DFT results

1. hexagonal gold niobium sulfide (AuNbS2) (space group P-6m2): r2SCAN D(EF) 0.052 per eV per atom
2. rhombohedral calcium mercury oxide (CaHgO2) (space group R-3m): r2SCAN mh (∥ ab) 2.4 m_e, hole effective mass along c 0.91 m_e
3. DyMgSn (space group I4/mmm): r2SCAN CIE L* 73, colour parameter a* -2, CIELAB b* 2, CIELAB chroma C* 3
4. alpha-magnesium pyrophosphate: r2SCAN volume per atom 10.9 Å3/atom [measured: volume 10.82 Å³/atom (296 K, diffraction)]
5. BaAl2Ge2 (space group Pnma): r2SCAN absorption cross section per unit volume of a small sphere in water from 400 to 700 nm 6.6 μm²/μm³, absorption cross section per unit volume of a small sphere in water from 700 to 1350 nm 1.2 μm²/μm³
6. orthorhombic rubidium potassium cadmium hydride (RbKCdH4) (space group Cmcm): r2SCAN minimum cadmium–hydrogen bond distance d_min 1.82 Å, minimum potassium–hydrogen bond distance d_min 2.71 Å, minimum rubidium–hydrogen bond distance d_min 2.87 Å
7. rhombohedral intermetallic CaSc2Cu9 (space group R-3m): r2SCAN unscreened plasma frequency 4.44 eV, root-mean-square Fermi velocity 4.16 ×10⁵ m/s, bulk resistivity × electron mean free path 11.5 ×10⁻¹⁶ Ω m², minimum plasma energy ħω_p 4.37 eV, maximum Drude plasma frequency 4.57 eV, ρλ along the most favorable axis 11.0 ×10⁻¹⁶ Ω m²
8. Y2Au5Al8Si2 (space group Cmmm): r2SCAN unscreened intraband plasma energy 4.86 eV, minimum unscreened ħω_p over polarizations 3.24 eV, lowest plasmon energy 15.35 eV, plasmonic quality factor −ε1/ε2 at 633 nm 0.54, fraction of incident sunlight absorbed by an opaque specimen 37 %, visible light transmission (VLT) through a 10 nm film 43 %
9. orthorhombic intermetallic Sc5HfCo6 (space group Cmmm): r2SCAN ⟨q_Bader⟩(Sc) 1.44 e, ⟨q_Bader⟩(Hf) 1.28 e, ⟨q_Bader⟩(Co) -1.41 e
10. triclinic C22H36F8I2N2O2 (space group P-1): r²SCAN+rVV10 calculated E_gap 1.80 eV
11. hexagonal intermetallic Pt3In (space group P6_3/mmc): r2SCAN resistivity × MFP, worst axis 16.2 ×10⁻¹⁶ Ω m²
12. tetragonal Ac2 Hf1 N2 Se2 (space group I4/mmm): r²SCAN shifted to the HSE06 gap calculated excess of the optical onset over the energy gap 0.11 eV, absorption threshold for vertical transitions at α = 10 μm⁻¹ 3.30 eV, direct absorption coefficient at 589 nm 0.97 per μm, ideal solar cell efficiency for a 0.5 μm thick absorber with direct absorption only 19.2 %